DFT results

* gallium sesquioxide, Cu interstitial migration, β-phase, 2+ charge state, unpaired electrons: 1: RPA+ on r2SCAN's orbitals (remark: this method missed its lab check) migration energy along the [0 1 0] direction 0.21 eV
* hexagonal perovskite Ba3Cr2WO9(10-12) surface, Ba (out of BaO2) termination above half a plane of Ba, 2 O (out of BaO2), Cr, 2 O, O, Ba, Cr2W2O8, Ba, O, 2 O, Cr and BaO2: r2SCAN+U Ba surface-atom displacement along the outward normal, referenced to the slab center -0.26 Å
* ScTi3N4(201) surface (No. 65), ScTi3N4 termination above ScTi3N4: DFT-r2SCAN surface energy per unit area 1.46 J/m2
* SmTiO3(001) surface (No. 62), 2 O termination above O: r2SCAN+U surface energy per unit area 1.52 J/m2
* MgGaMoO4 (Imma), (001) surface, ending in Ga over Mo2O4, from the bulk band edges: DFT-HSE06 electron affinity 2.43 eV
* dipotassium dimolybdate(010) surface (No. 2), 2 O termination above K, from the bulk band edges: DFT-HSE06 electron affinity 3.38 eV
* ZnTe (P63mc), Sb on Te's site, site 2b at 1/3 2/3 0.47: r2SCAN+rVV10 with HSE06 band edges trap level E_t − E_v (0/-) 0.47 eV, trap depth E_c − E_t (0/-) 1.86 eV
* BaCuO2(O2) (No. 2), (011) facet, BaO termination above O, from the bulk band edges: DFT-HSE06 electron affinity 3.00 eV
* LiTa3O8 (No. 15), Ti_Ta center, 8f site at (0.24, 0.09, 0.75): r2SCAN with HSE06 band edges ZPL energy for electron capture by the 0 charge state 4.02 eV, relaxation energy for electron capture in charge state 0 1.07 eV, mean energy of the phonons coupled to electron capture by a center of charge 0 63 meV, lower limit of the Huang-Rhys parameter for electron capture at q = 0 17.0, classical nonradiative multiphonon (NMP) barrier for electron capture in charge state 0 2.05 eV, vertical emission energy for radiative electron capture by the 0 state 2.96 eV
* zirconium chloride(110) surface (No. 13), Cl termination above Cl, from the bulk band edges: DFT-HSE06 IP 8.88 eV
* CaGe2O5 (No. 2): DFT-r2SCAN mean atomic volume 11.4 Å3/atom [experimental value: volume = 11.35 Å³/atom (diffraction)]
* La3Mg4Zn4(121) surface (No. 71), Mg termination above Zn: DFT-r2SCAN Mg surface-atom displacement along the outward normal, referenced to the slab center -0.10 Å
* LiB13C2(010) surface (No. 74), half a plane of LiB termination above B, from the bulk band edges: DFT-HSE06 electron affinity 2.14 eV
* SrxCr1−xO (x = 0.938) (No. 225), random solid solution: DFT-r2SCAN enthalpy of mixing 31.7 meV atom⁻¹, mixing enthalpy interaction parameter 1.084 eV per shared site, ρ 5.01 g/cm^3, deviation from Vegard's law, (V − V_Vegard)/V_Vegard 0.8 %
* Cu2GaAlSe2S2(110) surface (No. 5), Cu termination above S, Cu, Se and Al and, on the other side, Se termination above Ga: DFT-r2SCAN average surface energy of the two slab faces 0.49 J/m2, mean tensile surface stress τ (in-plane average) -0.1 N/m
* Sr9Sn3O2(10-10) surface (No. 164), half a plane of Sr termination above SrSnO, 2 Sr and SrSn, from the bulk band edges: DFT-r2SCAN IP 2.32 eV